Computed values

1. O6 Se1 Sn1 Zn1 [P312]: SevenNet-l3i5 (machine-learned potential) bulk modulus 122 GPa
2. moganite (SiO2) [C2/c], +1.5% biaxial strain in the (010) plane: SCAN+rVV10 volume 12.5 Å³/atom; vs experiment: unstrained SiO2 (C2/c): volume 12.67 Å³/atom (298 K, diffraction)
3. ReAlSn intermetallic [I4mm]: TASK (remark: doubtful) hole mass (harmonic mean over directions) 0.592 m_e
4. rubidium tantalum oxide (Rb3TaO8) [I-42m]: PET-OMAD-S (machine-learned potential) (remark: without LO-TO splitting) top optical phonon 885 cm-1; vs experiment: highest zone-centre phonon 831 cm⁻¹ (powder, room-temperature Raman)
5. CoNi3Al2 intermetallic [P2/m]: GGA-PBEsol lattice constant a 4.171 Å, lattice constant b 2.654 Å, lattice constant c 6.141 Å, density 7.123 g/cm³, mean distance to the nearest neighbour 2.453 Å, β of the conventional cell 97.72 °
6. Ag3 P1 S4 [P-43m]: GGA-PBEsol (remark: without LO-TO splitting) top optical phonon 465 cm-1
7. Br1 H1 I1 K1 [Pm]: rSCAN theoretical smallest direct gap 4.427 eV
8. ordered LiScS0.5Te1.5 [C2]: r²SCAN static permittivity 8.1
9. BaAgGa3 intermetallic [I4mm]: PET-OMAD-S (machine-learned potential) elastic constant C44 32.94 GPa, Poisson's ratio (Hill average) 0.286, longitudinal speed of sound in a polycrystal 3.630 km/s, transverse speed of sound in a polycrystal 1.988 km/s, elastic Debye temperature 234.7 K
10. Al4 C4 Si1 [P6_3mc], uniaxially strained by +3% along [1-100]: HSE06 theoretical smallest direct gap 2.501 eV, energy relative to the unstrained cell 10.20 meV/atom, uniaxial stress, positive in tension 9.640 GPa; vs experiment: unstrained Al4 C4 Si1 (hexagonal wurtzite-type Al4 C4 Si1, P63mc): smallest direct gap 3.2 eV (phase modulated spectroscopic ellipsometry)
11. ordered Ga0.25Al0.75As [P3m1], lattice fixed to that of InAl3As4: PET-OMAD-S (machine-learned potential) (remark: without LO-TO splitting) top optical phonon 346 cm-1
12. Ge1 Li1 Na1 Pb1 S4 [I-4]: r²SCAN mean electron mass 0.46 m_e
13. H1 Na1 S1 [I4/m], (001) biaxial strain, ε = +2.4%: HSE06 theoretical band gap 3.82 eV
14. CdAlSbS [R3m]: LDA elastic constant C44 21.10 GPa, Poisson's ratio (Hill average) 0.315, longitudinal speed of sound in a polycrystal 4.457 km/s, transverse speed of sound in a polycrystal 2.318 km/s, elastic Debye temperature 261.0 K
15. Al2 S1 Se2 [Imm2]: r²SCAN mean electronic relative permittivity 4.975, long-wavelength refractive index (mean over directions) 2.230
16. magnesium cadmium oxide (MgCd2O3) [P-3m1], (0001) biaxial strain, ε = -1.5%: GLLB-SC theoretical band gap 2.09 eV